Simulation summary

When α-titanium (No. 194) is calculated with rSCAN, the volume is 17.2 Å³ per atom. Experiment gives Ti (P63/mmc) a volume of 17.66 Å³/atom (diffraction).
We ran DFT (PBEsol) on Au8AgSi2 (No. 12) and found that its E_form is 0.01 eV/atom.